Computed values

DFT (r2SCAN) gives monoclinic PmO(OH) in P2$_1$/m a conduction-band effective mass along b of 0.41 m_e, a conduction-band effective mass along the bc-plane normal of 0.51 m_e and a conduction-band effective mass along c of 0.59 m_e. r2SCAN+rVV10 predicts that Li2BaGeTeSe3 in Cm has an electron effective mass for density of states calculations of 0.38 m_e, a N$_C$ (300 K) of 6e+18 per cm³, a splitting between the lowest and second-lowest conduction bands of 2.41 eV, an effective mass of a hole (m*$_h$) of 0.75 m_e, a m$_h$* (DOS) of 0.79 m_e and an effective density of states in the valence band at 300 K of 1.7e+19 per cm³. DFT (r2SCAN) predicts that skutterudite CoP$_3$ has a real part of the dielectric function at 633 nm of 25 and an absorptive part ε$_2$ of the complex permittivity for 633 nm light of 4.0. As measured, WP (Pnma) has a Debye temperature of 472 K (single crystal, calorimetric, low-temperature specific heat). DFT (r2SCAN) gives MnP-type WP in Pnma (remark: metallic, and in good metals electrons carry most of the heat) an electronic contribution to the thermal conductivity at 300 K (Wiedemann–Franz law) of 19 W m⁻¹ K⁻¹, a bulk/shear modulus ratio of 1.78, a v$_l$ of 5.72 km s⁻¹, a shear-wave speed c$_s$ of 3.24 km s⁻¹, an average sound velocity of 3.60 km s⁻¹, a T$_{Debye}$ of 440 K and a κ$_L$,min of 1.1 W m⁻¹ K⁻¹. hybrid DFT (HSE06) predicts that rhombohedral Rb$_2$Na(CO$_3$)$_2$ in R-3m has a largest magnitude of the magnetisation integrated over one O-centred atomic sphere of 0.11 μ_B. r2SCAN+U+rVV10 predicts that trigonal Cs$_3$Cu$_2$CdBr$_9$ in P-3m1 has a CIELAB lightness L* of 21, a colour parameter a* of 12, a b* (CIELAB color) of -23 and a CIELAB chroma C* of 26. DFT (r2SCAN) predicts that monoclinic Co$_2$Ni$_2$Ir$_5$ in C2/m has a principal EFG component V$_{zz}$ at the Co site of -2.27 ×10²¹ V/m², a (V$_{xx}$ − V$_{yy}$)/V$_{zz}$ at the Co site of 0.69, a magnitude of C$_Q$(Co) of 23.1 MHz, a Co NQR frequency ν$_{NQR}$ (highest line) of 4.69 MHz, a principal EFG component V$_{zz}$ at the Ni site of -0.94 ×10²¹ V/m² and a (V$_{xx}$ − V$_{yy}$)/V$_{zz}$ at the Ni site of 0.65. DFT (r2SCAN) predicts that triclinic EuMoO$_4$Cl in P-1 has a net magnetization of 0.55 T. DFT (r2SCAN) gives cubic LuRh$_3$B in Pm-3m (remark: metallic, and in good metals electrons carry most of the heat) a bulk/shear modulus ratio of 2.03, a v$_l$ of 5.41 km s⁻¹, a shear-wave speed c$_s$ of 2.95 km s⁻¹, an average sound velocity of 3.29 km s⁻¹, a T$_{Debye}$ of 404 K and a κ$_L$,min of 1.1 W m⁻¹ K⁻¹. r2SCAN+rVV10 predicts that LaAgSb2 in P4/nmm has a D(E$_F$) of 0.17 per eV per atom. DFT (r2SCAN) gives triclinic Mn$_2$Cr$_{13}$S$_{20}$ in P-1 a Mn-3d N(E$_F$) per eV per Mn atom of 0.034, a Cr-3d N(E$_F$) per eV per Cr atom of 0.22 and a S-3p N(E$_F$) per eV per S atom of 0.045. DFT (r2SCAN) gives cubic Hf$_2$CoIr in Fm-3m a net magnetization of 0.0 μB per atom. DFT (r2SCAN) predicts that La2PtZn4Ga3 in P-4m2 has a plasma frequency of 4.30 eV, a root-mean-square Fermi velocity of 4.96 ×10⁵ m/s, a bulk resistivity × electron mean free path of 15.5 ×10⁻¹⁶ Ω m², a minimum plasma frequency of 4.26 eV, a largest principal plasma frequency of 4.32 eV and a best-axis ρλ of 15.0 ×10⁻¹⁶ Ω m². DFT (r2SCAN) predicts that tetragonal Sr$_2$ZnIn$_8$ in P4/mmm has an elastic shear modulus of 18.1 GPa, an E-modulus of 47.1 GPa, a Poisson's ratio of 0.30, a crystallographic density D$_x$ of 6.50 g/cc, a K of 39.1 GPa and a universal elastic anisotropy (A$_U$) of 0.02. r2SCAN+rVV10 predicts that NaCSO3Cl3·H2O in P21/c has a bandgap pressure coefficient α$_P$ of -4.4 meV/GPa, a calculated derivative of the band gap with respect to ln V of 0.07 eV, a calculated hydrostatic deformation potential of the lowest direct gap (dE/d ln V) of 0.05 eV and a K of 16.7 GPa. DFT (r2SCAN) gives Ag2AlF5 in Immm an elastic shear modulus of 23.1 GPa, an E-modulus of 62.8 GPa, a Poisson's ratio of 0.36, a crystallographic density D$_x$ of 5.43 g/cc, a K of 69.8 GPa and a universal elastic anisotropy (A$_U$) of 1.8. hybrid DFT (HSE06) predicts that trigonal LiTlInCl$_6$ in P312 has a largest magnitude of the magnetisation integrated over one Tl-centred atomic sphere of 0.28 μ_B. r2SCAN+U predicts that monoclinic Li$_2$V$_6$O$_{13}$ in C2/m has a ρ × λ (worst axis) of 878 ×10⁻¹⁶ Ω m² and a transport spin polarization P$_t$ of 100 %. r2SCAN+rVV10 predicts that C6H5BrN2 in P21/c has an electron effective mass for density of states calculations of 4.3 m_e, a N$_C$ (300 K) of 2.3e+20 per cm³, a splitting between the lowest and second-lowest conduction bands of 0.00 eV, an effective mass of a hole (m*$_h$) of 4.5 m_e, a m$_h$* (DOS) of 8.1 m_e and an effective density of states in the valence band at 300 K of 5.7e+20 per cm³. r2SCAN+rVV10 gives Tl2SrPaBr8 in P2/m a conduction-band effective mass along b of 4.0 m_e and a conduction-band effective mass along the [10−1] axis of 30 m_e. DFT (r2SCAN) gives monoclinic Ni$_3$GeSe$_2$S$_2$ in C2 an average volume of nickel atoms by Bader partitioning of 13.4 Å³, an average volume of germanium atoms by Bader partitioning of 15.2 Å³, an average volume of selenium atoms by Bader partitioning of 25.0 Å³ and an average volume of sulfur atoms by Bader partitioning of 21.8 Å³. r2SCAN+rVV10 predicts that triclinic C$_{11}$H$_{15}$N$_3$O$_6$ in P-1 has a calculated energy gap of 1.8 eV. DFT (r2SCAN) predicts that orthorhombic Mg$_3$RhAu in Cmcm has an average volume of magnesium atoms by Bader partitioning of 6.3 Å³, an average volume of rhodium atoms by Bader partitioning of 32.6 Å³ and an average volume of gold atoms by Bader partitioning of 33.2 Å³. r2SCAN+rVV10 predicts that monoclinic K$_2$TlYCl$_6$ in P2$_1$/c has a nearest-neighbour Y–Cl distance of 2.63 Å, a nearest-neighbour K–Cl distance of 3.08 Å and a nearest-neighbour Tl–Cl distance of 3.10 Å. DFT (r2SCAN) gives HfRh in Pm-3m a bulk modulus of 190 GPa. r2SCAN+U+rVV10 gives trigonal MnSn$_2$I$_6$ in P-31m an E_above_hull of 10 meV per atom, a crystallographic density D$_x$ of 5.01 g/cc and a DFT+SOC formation energy of -0.602 eV per atom. DFT (r2SCAN) predicts that hexagonal Ti$_4$RhC$_2$Se in P-6m2 has an average Bader charge of Ti of 1.60 e, an average Bader charge of Rh of -1.17 e, an average Bader charge of C of -2.03 e and an average Bader charge of Se of -1.15 e. DFT (r2SCAN) gives Ca3Mg2Al4 in C2/m a CIELAB lightness L* of 82, a colour parameter a* of 3, a b* (CIELAB color) of 3 and a CIELAB chroma C* of 4. r2SCAN+rVV10 predicts that rhombohedral Ba$_2$RhZn in R3m has an average volume of barium atoms by Bader partitioning of 45.0 Å³, an average volume of rhodium atoms by Bader partitioning of 30.3 Å³ and an average volume of zinc atoms by Bader partitioning of 20.7 Å³. DFT (r2SCAN) gives Ta3B2As in P63/mmc a magnitude of C$_Q$(As) of 14.1 MHz and an As NQR frequency ν$_{NQR}$ (highest line) of 7.07 MHz. DFT (r2SCAN) predicts that monoclinic La$_3$Ni$_4$Ga$_7$ in C2/m has a D(E$_F$) of 0.55 per eV per atom. DFT (r2SCAN) gives Ca2Pt4Al3 in Cmce an electronic density of states N(E$_F$) with SO coupling of 0.36 per eV per atom and a binding energy per atom relative to free atoms (SOC included) of 5.03 eV per atom.